Calculated properties

Calculations on IrCo$_3$Si$_4$ (R3) with SevenNet-0 (machine-learned potential) yield an elastic constant C44 of 76.07 GPa, a Poisson's ratio (Hill average) of 0.346, a longitudinal speed of sound in a polycrystal of 5.908 km/s, a transverse speed of sound in a polycrystal of 2.865 km/s and an elastic Debye temperature of 422.6 K. Calculations on BaSr$_3$F$_8$ (R-3m) with PET-MAD-S 1.6+D3(BJ) (machine-learned potential) yield an elastic constant C44 of 33.44 GPa. Calculations on W3Co3Ge2Si (P-6) with MACE-MPA-0 (machine-learned potential) yield an elastic constant C44 of 127.4 GPa. Calculations on TaVN$_2$ (P3m1) with PET-MAD-S 1.6 (machine-learned potential) yield an elastic constant C44 of 33.51 GPa, a Poisson's ratio (Hill average) of 0.408, a longitudinal speed of sound in a polycrystal of 5.774 km/s, a transverse speed of sound in a polycrystal of 2.279 km/s and an elastic Debye temperature of 338.6 K. With PBE, we obtain for NaCl-type SnAs an elastic constant C44 of 23.67 GPa. With PET-OMAD-S (machine-learned potential), we obtain for NbTiN2 (R3m) an elastic constant C44 of 45.48 GPa, a Poisson's ratio (Hill average) of 0.399, a longitudinal speed of sound in a polycrystal of 7.024 km/s, a transverse speed of sound in a polycrystal of 2.876 km/s and an elastic Debye temperature of 418.5 K. With PET-MAD-S 1.6 (machine-learned potential), we obtain for TiTaNb$_2$N$_4$ (P3m1) an elastic constant C44 of 175.5 GPa. Calculations on ε-Ti$_2$N with MACE-MPA-0 (machine-learned potential) yield an elastic constant C44 of 125.3 GPa, a Poisson's ratio (Hill average) of 0.267, a longitudinal speed of sound in a polycrystal of 8.516 km/s, a transverse speed of sound in a polycrystal of 4.805 km/s and an elastic Debye temperature of 689.2 K. With PBEsol, we obtain for Li$_2$RhAl (F-43m) an elastic constant C44 of 59.04 GPa, a Drude plasma energy (mean over directions) of 6.499 eV, a resistivity times mean free path, ρλ (mean over directions) of 9.623 10⁻¹⁶ Ω m², a Poisson's ratio (Hill average) of 0.302, a longitudinal speed of sound in a polycrystal of 5.549 km/s and a transverse speed of sound in a polycrystal of 2.955 km/s. With PET-OMat-S (machine-learned potential), we obtain for PtCo$_3$GeSi$_3$ (R3) an elastic constant C44 of 65.02 GPa, a Poisson's ratio (Hill average) of 0.343, a longitudinal speed of sound in a polycrystal of 5.580 km/s, a transverse speed of sound in a polycrystal of 2.731 km/s and an elastic Debye temperature of 396.6 K. Calculations on CaMg$_2$N$_2$ (P-3m1) with SevenNet-l3i5+D3(BJ) (machine-learned potential) yield an elastic constant C44 of 84.36 GPa, a Poisson's ratio (Hill average) of 0.230, a longitudinal speed of sound in a polycrystal of 8.474 km/s, a transverse speed of sound in a polycrystal of 5.021 km/s and an elastic Debye temperature of 705.1 K. With EAM (force field), we obtain for AuAg$_4$ (R-3m) an elastic constant C44 of 26.39 GPa, a Poisson's ratio (Hill average) of 0.369, a longitudinal speed of sound in a polycrystal of 3.512 km/s, a transverse speed of sound in a polycrystal of 1.599 km/s and an elastic Debye temperature of 208.9 K. With PBEsol, we obtain for fcc Cu an elastic constant C44 of 96.70 GPa, a Poisson's ratio (Hill average) of 0.338, a longitudinal speed of sound in a polycrystal of 5.185 km/s, a transverse speed of sound in a polycrystal of 2.567 km/s and an elastic Debye temperature of 382.9 K. Measurements on it find a C44 of 75.4 GPa (single crystal, 298 K, adiabatic), a Poisson's ratio of 0.34 (polycrystal, 295 K), a longitudinal speed of sound of 4.6 km/s (commercially pure copper M2), a transverse speed of sound of 2270 m/s, or 2.27 km/s (298 K, rolled) and a Debye temperature of 343 K (calorimetric, low temperature). With Stillinger-Weber (force field), we obtain for Hg$_4$SSe$_3$ (P3m1) an elastic constant C44 of 18.03 GPa, a Poisson's ratio (Hill average) of 0.339, a longitudinal speed of sound in a polycrystal of 3.177 km/s, a transverse speed of sound in a polycrystal of 1.568 km/s and an elastic Debye temperature of 174.0 K. With PBE, we obtain for face-centered cubic Pt an elastic constant C44 of 70.43 GPa, a Poisson's ratio (Hill average) of 0.390, a longitudinal speed of sound in a polycrystal of 4.002 km/s, a transverse speed of sound in a polycrystal of 1.701 km/s and an elastic Debye temperature of 228.8 K. Experiment gives it a C44 of 76.5 GPa (fcc), a Poisson's ratio of 0.38 (293 K), a longitudinal speed of sound of 3.96 km/s (polycrystal, 293 K), a transverse speed of sound of 1.72 km/s and a Debye temperature of 225 K. With Stillinger-Weber (force field), we obtain for Cd$_6$Se$_5$Te (P3m1) an elastic constant C44 of 26.42 GPa, a Poisson's ratio (Hill average) of 0.266, a longitudinal speed of sound in a polycrystal of 3.905 km/s, a transverse speed of sound in a polycrystal of 2.206 km/s and an elastic Debye temperature of 238.7 K. With r²SCAN, we obtain for NaTaO$_3$ (R3c) an elastic constant C44 of 66.54 GPa, a highest zone-centre vibration of the computed cell of 953.7 cm⁻¹, a Poisson's ratio (Hill average) of 0.264, a longitudinal speed of sound in a polycrystal of 5.961 km/s, a transverse speed of sound in a polycrystal of 3.377 km/s and an elastic Debye temperature of 490.6 K. With PBE, we obtain for fcc Al an elastic constant C44 of 36.09 GPa. In the lab, Al (Fm-3m) shows a C44 of 28 GPa (fcc, single crystal, 300 K, literature measurements). With PET-OMat-S (machine-learned potential), we obtain for MnFePtPd$_9$ (P3m1) an elastic constant C44 of 45.62 GPa, a Poisson's ratio (Hill average) of 0.336, a longitudinal speed of sound in a polycrystal of 4.380 km/s, a transverse speed of sound in a polycrystal of 2.176 km/s and an elastic Debye temperature of 294.5 K. Calculations on α-Al2O3 (R-3c) with PET-MAD-S 1.6 (machine-learned potential) yield an elastic constant C44 of 141.2 GPa. In experiments on it, the C44 is 147 GPa (corundum, single crystal, adiabatic). Calculations on La2NiTiO6 (P4/mmm) with CHGNet 0.3.0 (machine-learned potential) yield an elastic constant C44 of 28.59 GPa, a Poisson's ratio (Hill average) of 0.355, a longitudinal speed of sound in a polycrystal of 5.991 km/s, a transverse speed of sound in a polycrystal of 2.838 km/s and an elastic Debye temperature of 412.9 K. With PBEsol, we obtain for rock-salt ZrN an elastic constant C44 of 124.5 GPa. Experiment gives ZrN (Fm-3m) a C44 of 138 GPa (295 K, neutron scattering). With Stillinger-Weber (force field), we obtain for Cd3Zn3S5Se (P3m1) an elastic constant C44 of 32.15 GPa, a Poisson's ratio (Hill average) of 0.291, a longitudinal speed of sound in a polycrystal of 5.141 km/s, a transverse speed of sound in a polycrystal of 2.792 km/s and an elastic Debye temperature of 328.0 K. With MACE-MPA-0 (machine-learned potential), we obtain for Pb$_2$ZrTaO$_6$ (P4/mmm) an elastic constant C44 of 46.42 GPa, a Poisson's ratio (Hill average) of 0.335, a longitudinal speed of sound in a polycrystal of 5.011 km/s, a transverse speed of sound in a polycrystal of 2.499 km/s and an elastic Debye temperature of 343.9 K. With PBEsol, we obtain for BaAuBi (P6$_3$/mmc) an elastic constant C44 of 22.17 GPa, a Poisson's ratio (Hill average) of 0.273, a longitudinal speed of sound in a polycrystal of 2.858 km/s, a transverse speed of sound in a polycrystal of 1.598 km/s and an elastic Debye temperature of 167.5 K. With PET-OMat-S (machine-learned potential), we obtain for Cs$_2$PbGeCl$_6$ (P4/mmm) an elastic constant C44 of 6.78 GPa. With SevenNet-0 (machine-learned potential), we obtain for InSc$_3$O$_6$ (R3) an elastic constant C44 of 69.21 GPa, a Poisson's ratio (Hill average) of 0.320, a longitudinal speed of sound in a polycrystal of 7.358 km/s, a transverse speed of sound in a polycrystal of 3.782 km/s and an elastic Debye temperature of 546.4 K. Calculations on MnCoTi$_2$O$_6$ (R3) with rigid-ion Morse (force field) (remark: not the ground state) yield an elastic constant C44 of 49.49 GPa, a Poisson's ratio (Hill average) of 0.295, a longitudinal speed of sound in a polycrystal of 7.268 km/s, a transverse speed of sound in a polycrystal of 3.922 km/s and an elastic Debye temperature of 587.7 K. With SevenNet-l3i5 (machine-learned potential), we obtain for Al$_2$PAs (R3m) an elastic constant C44 of 30.84 GPa, a Poisson's ratio (Hill average) of 0.301, a Vickers hardness (empirical estimate) of 5.381 GPa, a longitudinal speed of sound in a polycrystal of 6.439 km/s, a transverse speed of sound in a polycrystal of 3.438 km/s and an elastic Debye temperature of 408.0 K. Calculations on Lu3InGaN5 (R3m) with SevenNet-l3i5 (machine-learned potential) yield an elastic constant C44 of 77.75 GPa, a Poisson's ratio (Hill average) of 0.314, a longitudinal speed of sound in a polycrystal of 5.403 km/s, a transverse speed of sound in a polycrystal of 2.812 km/s and an elastic Debye temperature of 403.0 K. With PET-OMAD-S (machine-learned potential), we obtain for Hf3Si3N8 (R3) an elastic constant C44 of 86.13 GPa, a Poisson's ratio (Hill average) of 0.300, a longitudinal speed of sound in a polycrystal of 5.837 km/s, a transverse speed of sound in a polycrystal of 3.122 km/s and an elastic Debye temperature of 459.2 K. Calculations on AlB$_4$N$_5$ (R3m) with SevenNet-0 (machine-learned potential) yield an elastic constant C44 of 134.6 GPa, a Poisson's ratio (Hill average) of 0.277, a Vickers hardness (empirical estimate) of 27.84 GPa, a longitudinal speed of sound in a polycrystal of 13.23 km/s, a transverse speed of sound in a polycrystal of 7.348 km/s and an elastic Debye temperature of 1285 K.